Calculated properties

compound & symmetry & system & experimental value & method & remark & mean atomic volume [Å3/atom] \\
\hline
niobium disilicide & Cmcm & - & NbSi2 (P6222): volume = 14.60 Å³/atom (diffraction) & OFR2 & - & 15 \\
CoNi$_{4}$Cu$_{2}$ intermetallic & C2/m & - & - & HSE12s & doubtful & 12 \\
Mo$_{4}$Au$_{3}$O$_{12}$ (molybdenum gold oxide) & Im-3 & ε$_{biax}$ = -1% in the (001) plane & - & PET-OMat-S (machine-learned potential) & - & 12 \\
Pd$_{5}$Ni$_{4}$ intermetallic & Immm & magnetic moments reversed on every other (100) plane & - & PBEsol & - & 13 \\
C$_{4}$H$_{10}$Cl$_{2}$N$_{10}$Zn & C2/c & ε$_{biax}$ = +1.2% in the (001) plane & unstrained C4H10Cl2N10Zn (C2/c): volume = 11.06 Å³/atom (120 K, diffraction) & r²SCAN+D3(BJ) & - & 11 \\
C4H2N4S4 & C2/c & at 1.5 GPa & C4H2N4S4 (C2/c) at ambient pressure: volume = 15.05 Å³/atom (291 K, diffraction) & LDA & - & 12 \\
Y$_{2}$FeAl$_{4}$Ge$_{2}$ (yttrium iron aluminum germanide) & I4/mmm & - & - & PBEsol & - & 18 \\
Hf$_{3}$Al$_{5}$ intermetallic & Pmmm & - & - & SevenNet-l3i5 (machine-learned potential) & - & 18 \\
Ag$_{2}$Cu$_{3}$ intermetallic & R-3m & - & - & PBEsol & - & 14 \\
Nb$_{2}$Mo$_{5}$Co intermetallic & Pmmm & - & - & HISS & - & 15 \\
YLuN$_{2}$ (yttrium lutetium nitride) & P-3m1 & ε$_{biax}$ = +1.2% in the (0001) plane & - & PBEsol & - & 14 \\
trimanganese silicide & Fm-3m & [111] axis strained uniaxially by -1% & unstrained Mn3Si (Fm-3m): volume = 11.67 Å³/atom (diffraction) & LDA & - & 10 \\
NaLi$_{2}$Rh$_{3}$Te$_{6}$ (sodium lithium rhodium telluride) & R-3 & - & - & HSE06 & - & 23 \\
Ni$_{3}$AgIn$_{5}$ intermetallic & I-4m2 & - & - & LDA & - & 18 \\
Pt$_{5}$Cu intermetallic & P-6m2 & - & - & PBEsol & - & 15 \\
SrPdSn$_{2}$ intermetallic & Pnma & - & - & PET-OMAD-S (machine-learned potential) & - & 24 \\
Ba$_{2}$Pd$_{3}$O$_{5}$ (barium palladium oxide) & Cmmm & at 5 gigapascals & - & r2SCAN & - & 15 \\
antimony sulfide & R-3c & - & Sb2S3 (Pnma): volume = 24.33 Å³/atom (225 K, diffraction) & HSE06 & doubtful: it relaxed to a cell whose proportions differ from the given one's by over 8% & 29 \\
Cs4BeAsP & R3m & - & - & PBEsol & - & 40 \\
Ta$_{2}$NbWSe$_{8}$ (tantalum niobium tungsten selenide) & Pmm2 & ε$_{biax}$ = +1.5% in the (010) plane & - & rev-vdW-DF2 & - & 22 \\
Y$_{3}$MnAl$_{3}$Sn$_{2}$ intermetallic & P-62m & - & - & optPBE-vdW & - & 22 \\
TaMnPd$_{6}$ intermetallic & P4/mmm & - & - & PBEsol & - & 15 \\
CeCoSi (cerium cobalt silicide) & P4/nmm & - & - & PBEsol & - & 17 \\
C$_{20}$H$_{16}$Br$_{2}$ & P-1 & ε$_{biax}$ = -0.8% in the (001) plane & unstrained C20H16Br2 (P-1): volume = 10.60 Å³/atom (133 K, diffraction) & rVV10 & - & 10 \\